{"compound": "RbBaGaThTe5", "space_group": "Cmc2_1", "method": "HSE06", "calculated direct band gap [eV]": 1.26}
{"compound": "Ba3PH3", "space_group": "Pm-3m", "method": "HSE06", "calculated direct band gap [eV]": 1.94}
{"compound": "Ba2NBr", "space_group": "R-3m", "method": "r2SCAN+rVV10", "calculated direct band gap [eV]": 1.22}
{"compound": "Li2AgFeO4", "space_group": "I-4m2", "method": "r2SCAN+U", "calculated direct band gap [eV]": 0.23}
{"compound": "CaMn2P2", "space_group": "P-3m1", "method": "HSE06", "calculated direct band gap [eV]": 2.06}
{"compound": "Na2MgSnS4", "space_group": "I-4", "method": "r2SCAN+rVV10", "calculated direct band gap [eV]": 2.85}
{"compound": "NaNO2", "space_group": "Pmmn", "method": "HSE06", "calculated direct band gap [eV]": 4.29, "experimental value": "NaNO2 (Imm2): optical gap 3.14 eV (single crystal, 298 K, approximate, optical absorption edge)"}
{"compound": "HgBe4Te5", "space_group": "I-4", "method": "HSE06", "calculated direct band gap [eV]": 2.98, "ρ [g/cm³]": 5.95, "E_hull (compound itself excluded from the hull) [meV/atom]": 26}
{"compound": "YSbF8", "space_group": "C2/c", "method": "PBE", "calculated direct band gap [eV]": 4.05}
{"compound": "NaBiO2", "space_group": "Pm", "method": "HSE06", "calculated direct band gap [eV]": 0.64}
{"compound": "yttrium sulfide (Y2S3)", "space_group": "Fddd", "method": "HSE06", "calculated direct band gap [eV]": 2.80, "experimental value": "Y2S3 (monoclinic, P21/m): band gap 2.58 eV"}
{"compound": "phosphorus oxynitride (PON)", "space_group": "I-4m2", "method": "HSE06", "calculated direct band gap [eV]": 6.64}
{"compound": "K4BeSb2", "space_group": "R-3m", "method": "HSE06", "calculated direct band gap [eV]": 1.63}
{"compound": "ReP2H8Br6", "space_group": "Fm-3m", "method": "r2SCAN+rVV10", "calculated direct band gap [eV]": 1.92}
{"compound": "KGaI4", "space_group": "P2_1/c", "method": "HSEsol", "calculated direct band gap [eV]": 3.81, "ρ [g/cm³]": 3.91, "E_hull (compound itself excluded from the hull) [meV/atom]": -59}
{"compound": "betaII-lithium orthovanadate", "method": "PBE", "calculated direct band gap [eV]": 4.05, "experimental value": "optical gap 3.87 eV (single crystal, UV-visible transmission edge)"}
{"compound": "KNb2F6", "space_group": "Cc", "method": "r2SCAN", "calculated direct band gap [eV]": 0.97}
{"compound": "TeO2", "space_group": "Pnma", "method": "r2SCAN+D4", "calculated direct band gap [eV]": 3.51, "experimental value": "TeO2 (alpha-TeO2 (paratellurite), P41212): smallest direct gap 3.79 eV (powder, diffuse reflectance spectroscopy)"}
{"compound": "Cr2V3Se6", "space_group": "C2/m", "method": "HSE06", "calculated direct band gap [eV]": 1.25}
{"compound": "BiB2AsO6", "space_group": "P1", "method": "HSE06", "calculated direct band gap [eV]": 4.59, "calculated SOC-corrected band gap [eV]": 3.99, "ρ [g/cm³]": 5.02, "E_hull (compound itself excluded from the hull) [meV/atom]": 44}
{"compound": "sodium hexafluorozirconate (Na2ZrF6)", "space_group": "P-31m", "method": "r2SCAN0", "calculated direct band gap [eV]": 10.79, "ρ [g/cm³]": 3.40, "E_hull (compound itself excluded from the hull) [meV/atom]": 17}
{"compound": "Cs2NaBiCl6", "space_group": "Fm-3m", "method": "HSE06", "calculated direct band gap [eV]": 4.85}
{"compound": "NaCl-type sodium iodide", "method": "HSE06", "calculated direct band gap [eV]": 4.78, "experimental value": "band gap 5.86 eV"}
{"compound": "LuN", "space_group": "Fm-3m", "method": "HSE06", "calculated direct band gap [eV]": 1.63, "ρ [g/cm³]": 11.66, "experimental value": "smallest direct gap 1.6 eV (optical interband edge), density 11.6 g/cm³ (cubic, 298 K)"}